Ru3(CO)6Cl6·8H2O (P-1): calculated and measured properties

### Volume
| source | value | notes |
|---|---|---|
| r2SCAN+rVV10 | 12.34 Å³/atom | calculated |
| experiment | 13.11 Å³/atom | diffraction |